First-principles data

At the PET-OMat-S (machine-learned potential) level, the WCu (100) surface (#129) (9.5 Å thick layer) shows a γ_surf of 2.38 J m-2.
According to HSE06@PBE, the ordered Ge0.25Si0.75 (11-20) surface (#160) (hydrogen-terminated film, 5.8 Å thick) has an electron affinity χ of 3.03 eV.
According to PBEsol+D3, a sheet of Al2SeS (R3m) (3 layers) (remark: doubtful) has an ionization energy of 6.02 eV.
At the DFT (PBEsol) level, Cd3HgTe4 (P-43m) shows a volume of 34.5 A^3/atom.
According to LAK, the NaCl-type CaTe (110) surface (11.1 Å thick layer) has an electron affinity χ of 2.70 eV. Experiment gives CaTe (Fm-3m) an electron affinity of 3.53 eV (temperature dependence of conductivity and thermionic emission).
At the PBE+D3(BJ) level, ZrSnS4 (P3m1) shows an a of 3.651 angstrom and a c lattice constant of 11.62 angstrom.
At the r2SCAN meta-GGA level, AgAuY2O4 (P-6m2) shows a calculated largest eigenvalue gap in the neighborhood of the Fermi level of 2.659 eV and a calculated E_LUMO − E_HOMO of 2.659 eV.
At the AM05 level, the (11-20) surface of RhCo (R-3m) (5.3 Å film) shows an electron work function of 4.17 eV.
According to rVV10, a neutral H interstitial in NbWSe4 (P-6m2) (24-atom cell) has a density of states N(E) averaged over approximately E_F ± 0.4 eV of 0.306 states/eV per atom.
According to MACE-MPA-0 (machine-learned potential), CoPt3Pd8Ni4 (R3m) has a volume of 14.2 A^3/atom.
At the DFT (PBE) level, the neutral Eu vacancy in EuY2Se4 (#122) (simulation box of 28 atoms) shows a total spin magnetic moment of the cell of 19 Bohr magnetons and a largest single-site spin moment (m_max) of 6.541 Bohr magnetons.
At the PBE+D3(BJ) level, W3MoTe2Se6 (#6) shows an enthalpy of mixing ΔH_mix from the Pm end members W3MoTe8 and W3MoSe8 of -7.287 meV/atom.
At the DFT (PBEsol) level, a neutral Cu-on-Y antisite in Y2AuCuSb4 (P-4m2) (32-atom cell, from the pure elements) shows a defect formation energy of 3.91 eV.
At the DFT (PBE) level, the (010) surface of HfZrSi2 (Pmc21) (10.6 Å film) shows a density of states N(E) averaged over approximately E_F ± 0.2 eV of 0.656 states/eV per atom.
At the DFT (PBEsol) level, Ag3Al4 (#160) shows an a of 2.917 angstrom, a c lattice constant of 46.35 angstrom, a mass per unit volume of 6.293 g/cm3, a ⟨d_NN⟩ of 2.745 angstrom and a shortest interatomic distance of 2.727 angstrom.
According to DFT (PBE), B substituting for C (site 1 of 3) in monoclinic Nb6C5 (C2/m) (20% B) has a density of states N(E) averaged over approximately E_F ± 0.4 eV of 0.265 states/eV per atom.